First-principles data

compound & space group & case & functional & volume [Å³ per atom] & experimental value \\
\hline
ordered inverse spinel Zn$_2$TiO$_4$ & - & -0.75% (001) biaxial strain & HSE06 hybrid DFT & 11 & unstrained Zn2TiO4 (P4322): volume = 10.81 Å³/atom (diffraction) \\
Sc$_2$V$_3$Cu & R$\bar{3}$m, no. 166 & - & GGA-PBEsol & 16 & - \\
La$_4$RhAg$_2$In & R$\bar{3}$m, no. 166 & - & MACE-MPA-0 (machine-learned potential) & 27 & - \\
ZnSc$_2$Zr & P4/mmm, no. 123 & - & SevenNet-l3i5 (machine-learned potential) & 22 & - \\
Cu$_3$AsS$_4$ & P$\bar{4}$3m, no. 215 & +1% axial strain in the [001] direction & GGA-PBEsol & 18 & unstrained Cu3AsS4 (Pmn21): volume = 18.46 Å³/atom (diffraction) \\
Hf$_5$Sb & Cmmm, no. 65 & external pressure of 0.5 GPa & PET-MAD-S 1.6 (machine-learned potential) & 21 & - \\
V$_2$MoO$_8$ & C2/m, no. 12 & external pressure of 8 GPa & GGA-PBEsol & 12 & V2MoO8 (Cmm2) at ambient pressure: volume = 13.18 Å³/atom (diffraction) \\
In$_3$Al$_2$GaN$_5$As & Cm, no. 8 & - & r2SCAN meta-GGA & 15 & - \\